crystal, space group, case, functional, remark, highest spin moment of any atom [μB], observed
MnSnS4, "P2/m, no. 10", spins ferromagnetic, HSE06 hybrid DFT, -, 3.556, -
C8H32B6CrO2, "P21/c, no. 14", at 6 GPa, rVV10, not the ground state; doubtful: a reported test of magnetic order or of stability may not show what is said of it, 1.513, -
monoclinic nickel(II) tungstate, -, +3% uniaxial strain along [010], WC, -, 1.568, "unstrained NiWO4 (P2/c): ordered moment = 2.25 μB (single crystal, for Ni, single-crystal neutron diffraction)"
SrCoPdO6, "P-31m, no. 162", -, DFT (PBEsol), -, 1.134, -
MnOF, "P41212, no. 92", -, OFR2, not the ground state, 3.726, -
Hf4ZrMn5, P4/mmm, spins alternating (100) planes, DFT (PBEsol), -, 0.348, -
rutile NiF2, P42/mnm, -, r2SCAN meta-GGA, -, 1.739, "ordered moment = 2 μB (tetragonal, for Ni, 23 K)"
CsNaMnH6, F-43m, -, rSCAN, -, 3.060, -
GdTaO4, P2/c, -, r2SCAN meta-GGA, -, 6.751, -
RbIrF6, R-3m, on the lattice of KIrF6, HSE06 hybrid DFT, -, 1.392, -
C6H16CoN10O8, P-1, +1.2% biaxial strain in the (001) plane, r2SCAN+D3(BJ), -, 2.678, -
rhodochrosite (MnCO3), R-3c, "+2% uniaxial strain along [0001], other dimensions held", mBJ, -, 4.606, "unstrained MnCO3 (calcite, R-3c): ordered moment = 5 μB (for Mn)"